DFT results

When Na2ZnSiO4 (Pc) (+1.2% biaxial strain in the (001) plane) is calculated with r2SCAN, the cell volume per atom is 12.6 A^3/atom. Experiment gives unstrained Na2ZnSiO4 (Pc) a volume of 12.51 Å³/atom (diffraction).
We ran PBE+SOC on SnSi2Ge3 (P3m1) (+2.4% uniaxial strain along [1-100], other dimensions held) and found that its DOS near EF (about ±0.2 eV) is 0.028 states/eV per atom.
We ran PBE on CsInOS (#25) and found that its d_max from Cs to its first coordination shell is 2.864 Å.
When TiVO4 (Pmmm) (-1% biaxial strain in the (001) plane) is calculated with r2SCAN, the calculated band gap is 0.00 eV.
When Sr2TiMnO6 (strontium titanium manganese oxide) (#123) (+1% uniaxial strain along [100]) is calculated with PBEsol (remark: not the ground state; doubtful), the DOS near EF (about ±0.2 eV) is 0.105 states/eV per atom and the DOS spin polarization near EF is 67.84 %.
When BaSrF2Cl2 (#74) is calculated with r2SCAN+D4, the directionally averaged hole effective mass (harmonic mean) is 1.927 m₀.
We ran CHGNet 0.3.0 (machine-learned potential) on cubic perovskite magnesium metastannate and found that its K0 is 198 GPa.
We ran LDA on the Ni-Pt compound NiPt (#166) (+1.2% uniaxial strain along [0001]) and found that its DOS near EF (about ±0.2 eV) is 1.624 states/eV per atom, its mean magnitude of the group velocity on the Fermi surface is 3.211 10⁵ m/s, its DOS spin polarization near EF is -58.36 % and its maximum site-projected spin moment is 0.720 μB. In the lab, unstrained Ni0.5Pt0.5 (alloy, Fm-3m) shows an ordered moment of 0.28 μB (for Ni, magnetic diffuse neutron scattering).
When ScBi2AlO6 (scandium bismuth aluminum oxide) (#146) is calculated with SevenNet-l3i5 (machine-learned potential), the Hill-averaged shear modulus GH is 55.18 GPa, the aggregate Young's modulus Y (VRH) is 141.4 GPa, the elastic stiffness coefficient c11 is 220.5 GPa, the elastic stiffness coefficient c12 is 106.8 GPa, the elastic stiffness coefficient c13 is 47.80 GPa and the elastic stiffness coefficient c33 is 156.7 GPa.
We ran LDA on MoFeAl6 (C2/m) (+2.4% biaxial strain in the (100) plane, other dimensions held) and found that its DOS near EF (about ±0.2 eV) is 0.540 states/eV per atom, its total energy per atom referenced to zero strain is 16.59 meV/atom and its average of the two in-plane principal stresses (tension taken as positive) is 7.696 GPa.
When Sr2ZrSnO6 (P4/m) (+1% biaxial strain in the (001) plane) is calculated with PBEsol, the relative change in the (001) interplanar spacing is -0.594 %.
When Cu2Fe2O3 (I41/amd) is calculated with PBE+U, the maximum site-projected spin moment is 3.730 μB.
When GeSi2N4 (#11) (-1.5% biaxial strain in the (001) plane) is calculated with PET-OMat-S (machine-learned potential), the total energy per atom referenced to zero strain is 6.372 meV/atom and the average of the two in-plane principal stresses (tension taken as positive) is -6.215 GPa.
When a sheet of TaS2 is calculated with LDA, the DOS near EF (about ±0.2 eV) is 0.490 states/eV per atom.
We ran PBE+D3(BJ) on HfCl4 (hafnium tetrachloride) (#13) (+0.5% uniaxial strain along [001]) and found that its d_max from Cl to its first coordination shell is 2.646 Å and its mean transverse normal strain is -0.130 %.
When YNbN2S (P-6m2) (-0.5% uniaxial strain along [0001]) is calculated with PBEsol (remark: without LO-TO splitting), the highest-frequency Γ mode without LO–TO splitting is 806 1/cm.
When SbVSe4 (P-6m2) (+2% biaxial strain in the (0001) plane) is calculated with PBE+D3(BJ), the lattice parameter a is 3.534 Å, the length of lattice vector c is 12.59 Å, the ρ_calc is 5.960 g cm⁻³, the mean distance to the closest neighbouring atom is 2.667 Å, the smallest first-neighbour distance of selenium is 2.550 Å and the d_max from Se to its first coordination shell is 2.785 Å.
We ran rigid-ion Morse (force field) on Ba2SnTiO6 (barium tin titanium oxide) (#99) (started as Pm) (remark: doubtful) and found that its cell volume per atom is 13.4 A^3/atom.
We ran PBEsol on IrPt2PdSi4 (iridium platinum palladium silicide) (#6) (-0.5% uniaxial strain along [010]) and found that its d_max from Pd to its first coordination shell is 2.911 Å and its mean transverse normal strain is 0.188 %.
When Hf3Nb2Cr3N8 (hafnium niobium chromium nitride) (#6) is calculated with HSEsol, the magnetic moment is 0.44 μB per atom.
When CoPt3AgCd3 (P4mm) is calculated with PET-OMat-S (machine-learned potential), the formation energy from the elements is 0.00 eV/atom.
When InGa3Se3S (#156) is calculated with PET-OMAD-S+D3(BJ) (machine-learned potential), the cell volume per atom is 23.2 A^3/atom.
When TaVMoO8 (Cm) (at 10 GPa) is calculated with r2SCAN, the directionally averaged hole effective mass (harmonic mean) is 2.026 m₀.
When MgBe2N2 (magnesium beryllium nitride) (#164) is calculated with PBEsol (remark: without LO-TO splitting), the highest-frequency Γ mode without LO–TO splitting is 795 1/cm.